First-principles data

GFN1-xTB (tight binding) predicts that 27R-silicon carbide ((0001)-plane biaxial strain: +2.4%, cell clamped out of plane) has a calculated band-gap energy of 2.28 eV. In experiments on unstrained SiC (2H, P63mc), the band gap is 3.3 eV. GGA-PBE predicts that Cu2In2Se3S (space group C2) (+1.6% uniaxial strain along [010], other dimensions held) has a mean distance to the closest neighbouring atom of 2.429 Å, a min. Cu–1NN distance of 2.302 Å and a maximum distance from Cu to its first-shell neighbors of 2.475 Å. GGA-PBEsol predicts that As1 Cl2 Mg4 N1 (space group I-4m2) (lattice parameters set to Mg4NPCl2 values) has a calculated minimum direct band gap of 1.544 eV. rigid-ion Morse (force field) gives ordered BaZr0.5Ti0.5O3 (space group Amm2) (remark: doubtful) a cell volume per atom of 13.9 Å³/atom. GGA-PBEsol gives silica (space group C2/c) a conduction-band effective mass of 0.55 mₑ. Experiment gives SiO2 (amorphous) an electron mass of 0.5 m_e (film, tunnelling effective mass, thermally grown thin oxide, Fowler-Nordheim tunnelling). GGA-PBE gives tetragonal tungsten disilicide (space group I4/mmm) a cell volume per atom of 13.6 Å³/atom. Measurements on it find a volume of 13.48 Å³/atom (diffraction). LDA predicts that Al1 Ga2 P1 Sb2 (space group Imm2) (remark: doubtful: the gap is so narrow that the bands may be inverted) has a conduction-band effective mass of 0.05 mₑ. GGA-PBE predicts that B2 Co3 Pd1 (space group Fmm2) (ferromagnetic) (remark: doubtful: it includes the strain energy of another functional's geometry) has a formation energy per atom of -0.08 eV atom⁻¹.